Simulation summary

Compound	Symmetry	System	Method	Remark	Result	observed
AlGa4InSb6	R3, No. 146	neutral Cu interstitial, 24-atom cell, from the pure elements	DFT (PBE)	doubtful: it includes the strain energy of another functional's geometry	ΔE_f 1.4 eV	-
SnGeSi	P3m1, No. 156	neutral vacancy on the Si sublattice (next to 4 Sn), 24-atom cell	TPSS	-	N(E) within ~0.4 eV of E_F 0.201 states/eV per atom	-
In2Al2Sb3N	Cmm2, No. 35	-	MACE-MPA-0 (machine-learned potential)	doubtful: it relaxed to a cell whose proportions differ from the given one's by over 8%	bulk modulus B 54 GPa	-
4H-ZnS	-	Zn-site Cu (site 2 of 2), under +1.6% of biaxial strain in the (0001) plane, 1 in 16	DFT (PBEsol)	-	length of lattice vector a 3.847 Å; cell length c 12.24 Å; average nearest-neighbor distance at the 4-coordinate dopant site 2.292 Å; lattice volume change on a per-atom basis -0.307 %	-
ordered Sn0.5Ge1.5SiN4	C2, No. 5	neutral vacancy on the Ge sublattice (site 1 of 2), 28-atom cell	DFT (PBEsol)	doubtful	highest spin magnetic moment among all atomic sites 0.559 Bohr magnetons	-
ordered Sn0.25Ge0.75	R3m, No. 160	-	revPBE+D3(BJ)	-	N(E) within ~0.2 eV of E_F 0.071 states/eV per atom	-
ordered Hg0.5Zn0.5S0.75Se0.25	P3m1, No. 156	-	DFT (PBEsol)	-	length of lattice vector a 3.987 Å; cell length c 13.36 Å	-
CrPb2O5	C2/m	neutral H interstitial, 32-atom cell	DFT (r2SCAN)	-	total spin moment m_s of the cell 1 Bohr magnetons	-
MgCdTe2	P3m1	(11-20) surface, 4.6 Å film	PBE0@PBE	-	calculated smallest valence-to-conduction band gap at the same k-point 4.056 eV	-
ZrSi2-type HfSi2	-	(100) face, 3.7 Å film	DFT (PBEsol)	-	WF 4.5 eV	HfSi2 (Cmcm): work function = 4.51 eV (298 K)
Cd4RbAs3	P4/mmm, No. 123	-	MACE-MPA-0 (machine-learned potential)	-	volume 28 Å^3/atom	Cd4RbAs3 (R-3m): volume = 26.70 Å³/atom (200 K, diffraction)
BN	P-6m2, No. 187	-	B3LYP	-	calculated widest band gap in the vicinity of the Fermi level 6.064 eV; calculated gap between the highest occupied and lowest unoccupied levels 6.064 eV	optical gap = 6.04 eV (deep-UV cryogenic micro-photoluminescence of the exciton)